Computed values

| Crystal | Symmetry | Case | measured | Method | Average volume per atom [Å³ per atom] |
|---|---|---|---|---|---|
| 8H-zinc sulfide | - | biaxially strained by -3.6% in the (101̄0) plane | unstrained ZnS (8-layer polytype, P63mc): volume = 19.71 Å³/atom (diffraction) | HISS | 18.8 |
| Fr₄K₂IBr₅ | Cm, monoclinic | - | - | r2SCAN | 47.8 |
| kyawthuite (SbBiO₄) | - | - | volume = 12.86 Å³/atom (293 K, diffraction) | r2SCAN | 13.5 |
| PdGaSn | F4̄3m, cubic | - | - | r2SCAN+D3(BJ)-ATM | 19.7 |
| GaAl3As4 | P-43m | - | - | WC | 23.3 |
| Mg₂Sc₂Cu₃Zn | P4̄m2, tetragonal | - | - | HSE12s | 17.0 |
| Ag₂NiCu | P4/mmm, tetragonal | - | - | r2SCAN | 14.0 |
| CsRbCd₂P₂ | P4mm, tetragonal | biaxially strained by +0.8% in the (001) plane | - | PBEsol | 28.0 |